orthorhombic TaRhTe4 in Pmn21, no. 31, sheet, thickness of 2 layers by PBE+D3(BJ) → cleavage energy 0.63 J/m²
orthorhombic ordered Zr0.5Ti0.5Si2 in Amm2, no. 38 by r2SCAN → density of states within about 0.4 eV of the Fermi level 0.260 states/eV per atom
brezinaite (Cr3S4) in C2/m by PBE → lattice constant a 12.65 Å, lattice constant b 3.465 Å, lattice constant c 6.074 Å, density 3.981 g/cm³, mean distance to the nearest neighbour 2.400 Å, β of the conventional cell 117.0 °; vs lab value: b = 3.428 Å (powder, X-ray diffraction, on the paper's own axes), density 4.158 g/cm³ (x-ray)
ferroelectric lithium metaniobate(11-20) surface, 10.3 Å thin film by PBE → ionization energy 6.81 eV
tetragonal ordered AlP0.6Sb0.4 in I-4m2, no. 119 by PBEsol → bulk modulus 71 GPa
rhombohedral GaAlNAs(11-20) surface in R3m, no. 160, 7.1 Å thin film by PW91 → electron affinity 4.12 eV
tetragonal ordered Hf0.5Zr0.5O2(001) surface in P-421m, no. 113, 12.9 Å thin film by r2SCAN → surface energy 1.89 J/m²
WMoSe4 in Pmma, sheet, 2 layers by PBE+D3(BJ) → hole mass (harmonic mean over directions) 1.280 m_e
NaTl-type LiZn(111) surface, 14.0 Å thin film by PBEsol → surface energy 1.52 J/m²
tetragonal IrCuAl4 in I422, no. 97 by PBEsol → density of states within about 0.4 eV of the Fermi level 0.404 states/eV per atom
trigonal InGaAlP3(11-20) surface in P3m1, no. 156, 7.9 Å thin film by WC → ionization energy 5.43 eV
orthorhombic TaWN2 in Pmm2, no. 25, F substituting for N (next to 4 Ta and 2 W), 12.5% F doping by PBEsol → density of states within about 0.4 eV of the Fermi level 0.384 states/eV per atom
tetragonal ScGaAl2P4 in P4/mmm, no. 123, neutral P monovacancy (next to 4 Al, 1 Ga and 1 Sc), +3% biaxial strain in the (001) plane, 32-atom supercell by vdW-DF-cx → density of states within about 0.4 eV of the Fermi level 0.245 states/eV per atom
tetragonal LuAsS4 in I41/amd, no. 141 by vdW-DF-C09 → density of states within about 0.4 eV of the Fermi level 0.213 states/eV per atom
tetragonal LaMnSi in P4/nmm, no. 129 by r2SCAN → density of states within about 0.4 eV of the Fermi level 0.657 states/eV per atom, spin polarisation near the Fermi level -54.44 %, largest spin moment on one atom 2.125 μB; vs lab value: ordered moment 3.27 μB (powder, for Mn, 1.4 K, neutron diffraction)
tetragonal TaNi2(110) surface in I4/mmm, no. 139, 11.2 Å thin film by PBEsol → density of states within about 0.2 eV of the Fermi level 0.582 states/eV per atom